First-principles data

AlGa2Dy2 [Immm] | r2SCAN | volume: 21.6 Å³/atom
VSc4Zn3Ag8F28 [P-1] | r2SCAN | formation energy: -2.71 eV/atom
Co4Y3 [Immm] | r2SCAN | shear modulus: 38 GPa | Young's modulus: 98 GPa
IrPS [P2_13] | r2SCAN | formation energy: -0.87 eV/atom
Al3Pt4La2 [Cmce] | r2SCAN | bulk modulus: 124 GPa
ZnCa5O6 [C2/m] | HSE06 | calculated band gap: 5.22 eV
Pd2AgGa [P4/mmm] | r2SCAN | bulk modulus: 145 GPa
Fe3Sc2Si [P6_3/mmc] | r2SCAN | elongation of the equilibrium shape: 1 | flatness of the equilibrium shape: 1.03 | share of the equilibrium shape on its main form of face: 27 % | mean surface energy of the equilibrium shape: 2.04 J/m² | formation energy of a 5 nm particle: -0.208 eV per atom | sphericity of the equilibrium shape: 0.98
VTaC2 [R-3m] | r2SCAN | calculated band gap: 0.00 eV
Pd6B [C2/c], (101) facet | PBEsol | surface energy: 1.79 J/m2
NaC5H2O5N3·2H2O [P-1], (001) facet | r2SCAN (remark: a learned potential puts a cut that couldn't be used 0.06 J/m² lower) | semilocal ionisation energy: 6.64 eV | semilocal electron affinity: 4.21 eV
CrScCa3O6 [R-3c] | r2SCAN | density: 3.96 g/cm³ | energy above competing phases: 15 meV/atom | cohesive energy: 6.00 eV/atom
AlHf3N [Cmcm], (130) facet | r2SCAN | surface energy: 1.97 J/m2
NbBe3 [R-3m], (0001) surface | r2SCAN (remark: on the NbBe2 side of (0001), next to Be and Nb) | barrier to splitting adsorbed H2 in r2SCAN: 0.16 eV | energy of H2's fragments side by side in r2SCAN: -1.20 eV | transition-state energy for splitting H2 in r2SCAN: -0.18 eV
dolomite (CaMgC2O6) | r²SCAN+U, scaled to measurement | energy of Mn²⁺'s emission from r2SCAN+U: 1.82 eV
D03 CoFe3 [Fm-3m], (211) facet | r2SCAN | work function: 4.21 eV
Ti15Hf8AuO48 [Cm] | r2SCAN | density: 6.21 g/cm³ | energy above competing phases: 71 meV/atom | cohesive energy: 6.90 eV/atom
Pd2Dy2Ge3 [Cmcm] | r2SCAN | volume: 19.0 Å³/atom
cristobalite-type BAsO4 | HSE06 | volume: 11.6 Å³/atom [observed: volume = 11.26 Å³/atom (diffraction)]
AlBO3 [Cc] | HSE06 | calculated band gap: 6.72 eV
BiGa2P [I-42d], substitutional Si on the P site | the study of a defect (r²SCAN, against HSE06's band edges) | defect's formation energy in mid-gap, under the growth that favours it: 0.23 eV
brannerite-type V2MgO6 | r2SCAN | depth of the self-trapped hole's level: 1.82 eV | hole self-trapping energy: 0.459 eV
calcium ferrite-type CaAl2O4 [Pnma], In on Ca's site | the study of a defect (r²SCAN, against HSE06's band edges) | defect's formation energy in mid-gap, under the growth that favours it: 1.10 eV
K3LaP2O8 [P2_1/m] | r²SCAN+rVV10 | volume: 14.3 Å³/atom
Mg2GeSiN4 [Pc] | HSE06 | volume: 11.1 Å³/atom
orthorhombic W3Sc2O12 | r2SCAN | depth of the self-trapped electron's level: 1.84 eV | electron self-trapping energy: 0.54 eV | depth of the level of an electron self-trapped on W: 1.84 eV
PdAsSe [P213], (100) surface | r2SCAN | adsorption energy of O by r2SCAN: 1.28 eV | adsorption energy of OH by r2SCAN: 0.20 eV | adsorption energy of O less that of OH by r2SCAN: 1.08 eV
ThCo2Ni3 [Cmmm], (201) surface | r2SCAN | surface energy: 2.03 J/m2
W2InNaO8 [P2/c], substitutional N on the O site | the study of a defect (r²SCAN, against HSE06's band edges) | defect's formation energy in mid-gap, under the growth that favours it: 2.36 eV
V2O3 [Ibca], neutral vanadium monovacancy | r²SCAN+U | change of the net moment by a vacancy: 1 μB
Al3W2Ge [C2] | r2SCAN | density: 9.61 g/cm³ | energy above competing phases: 57 meV/atom | cohesive energy: 5.18 eV/atom | states at Fermi level: 0.34 per eV per atom
Zn7CaTl24Cl40 [I-4m2] | HSEsol | magnetic moment: 0.00 μB/atom